Simulation summary

Experiment gives Sr2ZnSn2OS6 (P-421m) a band gap of 3.52 eV. With HSE06 with spin-orbit coupling, we obtain for Sr2ZnSn2OS6 (space group P-421m, no. 113) (r²SCAN-relaxed geometry) a computed electronic band gap of 3.1 eV.
Measurements on HfCo (Pm-3m) find a formation enthalpy of -0.4436 eV/atom (298 K, direct synthesis calorimetry). With r2SCAN+D3, we obtain for B2 HfCo (space group Pm-3m) a formation energy from the elements of -0.4 eV per atom.
Calculations on NaGe3P3 (space group Pmc21, no. 26) with r2SCAN+D3 yield a formation energy from the elements of -0.2 eV per atom.
Experimentally, YFe2 (Fd-3m) has an ordered moment of 1.77 μB (MgCu2 type, for Fe). Calculations on C15 YFe2 (space group Fd-3m) with optB86b-vdW yield a spin moment of yttrium of 0.29 Bohr magnetons and a spin moment of iron of 1.78 Bohr magnetons.
Experiment gives As2S3 (amorphous) a longitudinal speed of sound of 2.6 km/s (298 K), a transverse speed of sound of 1.49 km/s (290 K) and a Debye temperature of 171 K (from elastic constants, sound velocities). With rVV10, we obtain for orpiment (As2S3) a sound velocity, longitudinal of 3.43 km/s, a transverse sound velocity of 1.96 km/s and a θ_Debye of 211 K.
Measurements on CsPbBr3 (Pnma) find a = 5.874 Å (perovskite, on the paper's own axes). With DFT-PBEsol, we obtain for orthorhombic CsPbBr3 a lattice parameter a of 8.394 angstrom, a lattice constant b of 11.648 angstrom and a c-axis lattice parameter of 7.971 angstrom.
Calculations on LaVI5O16 (space group P21/c, no. 14) (r²SCAN-relaxed geometry) with r2SCAN0 yield a computed electronic band gap of 4.9 eV.
Experiment gives PbTiO3 (P4mm) a formation enthalpy of -1191 kJ/mol, or -2.468 eV/atom (single crystal, 298 K, Knudsen effusion mass spectrometry with DSC heat capacities). With B3LYP, we obtain for tetragonal perovskite PbTiO3 (remark: it relaxed far from the starting structure) a formation energy from the elements of -2.5 eV per atom.
With r2SCAN0, we obtain for NaInSe2 (space group R-3m, no. 166) a computed lowest direct bandgap of 3.13 eV.
Calculations on MnAl2O4 spinel (space group Fd-3m) with BEEF-vdW (remark: in its own antiferromagnetic order) yield a total magnetic moment per atom of 0.0 μ_B/atom.
With DFT-r2SCAN, we obtain for cubic CaZrO3 (space group Pm-3m, no. 221) a computed lowest direct bandgap of 4.22 eV.
With r2SCAN+D3, we obtain for pyrochlore La2Hf2O7 (space group Fd-3m) a formation energy from the elements of -3.9 eV per atom.
In experiments on CaB4O7 (P21/c), the formation enthalpy is -3340.9 kJ/mol, or -2.8855 eV/atom (298 K). With B3LYP, we obtain for CaB4O7 (space group P21/c) a formation energy from the elements of -2.8 eV per atom.
With r2SCANh, we obtain for PbFeO(BO3) (space group Pnma, no. 62) a computed electronic band gap of 3.0 eV.
Experimentally, AgI (P63mc) has a shear modulus of 4.4 GPa (β), a Young's modulus of 12 GPa (β), a Poisson's ratio of 0.4 (β), a C11 of 29.3 GPa (295 K), a C12 of 21.3 GPa (295 K) and a C13 of 19.6 GPa (wurtzite, 298 K). With vdW-DF-cx, we obtain for wurtzite AgI an isotropic shear modulus of 4.55 GPa, an isotropic Young's modulus of 13.0 GPa, a polycrystalline Poisson's ratio ν of 0.431, an elastic constant C11 of 37.6 GPa, an elastic constant C12 of 29.5 GPa and an elastic constant C13 of 26.6 GPa.
With revPBE+D3, we obtain for Tl2CeP2S7 (space group P21/c, no. 14) (remark: D3 may have made this false; it relaxed far from the starting structure) a lattice parameter a of 9.819 angstrom, a lattice constant b of 6.717 angstrom, a c-axis lattice parameter of 19.860 angstrom and a β of 110.02 °.
Experiment gives Cu3SbSe3 (Pnma) a volume of 20.70 Å³/atom (diffraction). With r2SCAN+D4, we obtain for bytízite (Cu3SbSe3) a mean atomic volume of 20 A^3/atom.
Calculations on Magnéli phase V5O9 (space group P-1, no. 2) with r2SCANh yield a spin moment of vanadium of 1.45 Bohr magnetons.
With DFT (LDA), we obtain for TiMn2 (space group P63/mmc) a total magnetic moment per atom of 0.0 μ_B/atom.
In experiments on HoNiSb (F-43m), the band gap is 0.15 eV (thermal activation gap). Calculations on half-Heusler HoNiSb (r²SCAN-relaxed geometry) with PBE0 (remark: 4f levels left out) yield a computed electronic band gap of 1.0 eV.
With r2SCAN+rVV10, we obtain for InPS4 (space group I-4, no. 82) an energy required to separate the solid into free neutral atoms of 3.58 eV per atom.
In experiments on In2Te3 (F-43m), the smallest direct gap is 1.14 eV (298 K). Calculations on In2Te3 (space group Imm2, no. 44) (based on the r²SCAN-rVV10 crystal structure) with LC-ωPBE yield a computed lowest direct bandgap of 5.30 eV.
As measured, PrLuSe3 (Cmcm) has a = 4.005, b = 12.996, c = 9.865 Å (single crystal, 193 K, single-crystal X-ray diffraction, on the paper's own axes). With optB88-vdW, we obtain for PrLuSe3 (space group Cmcm, no. 63) a lattice parameter a of 4.043 angstrom, a lattice constant b of 13.108 angstrom and a c-axis lattice parameter of 9.983 angstrom.
Calculations on L12 TaRh3 with DFT (LDA) yield a total magnetic moment per atom of 0.0 μ_B/atom.